Simulation summary

formula	symmetry	system	theory	remark	result	experimental value
Li1 Na1 Te1	Pnma	-	DD-r2SCANH with spin-orbit coupling	-	calculated band gap 4.02 eV	-
Ca3 Na1 O6 Ru1	R$\bar{3}$c	temperature: 300	HSE06	without scattering by spins	lattice thermal conductivity in its best direction at 300 K by the Boltzmann equation in HSE06 4.99 W/(m K); mean lattice thermal conductivity with one isotope of each element at 300 K by the Boltzmann equation in HSE06 4.35 W/(m K); lattice thermal conductivity along a at 300 K by the Boltzmann equation in HSE06 4.00 W/(m K); lattice thermal conductivity along b at 300 K by the Boltzmann equation in HSE06 4.00 W/(m K); lattice thermal conductivity along c at 300 K by the Boltzmann equation in HSE06 4.99 W/(m K)	-
Sc5 Si1 Te4	I4/m	-	r2SCAN+rVV10	-	density 5.19 g/cm³; energy above competing phases 20 meV/atom; cohesive energy 4.85 eV/atom; states at Fermi level 0.43 per eV per atom	-
cubic scandium dodecaboride	-	-	r²SCAN	-	volume 7.8 Å³/atom	volume = 7.80 Å³/atom (diffraction)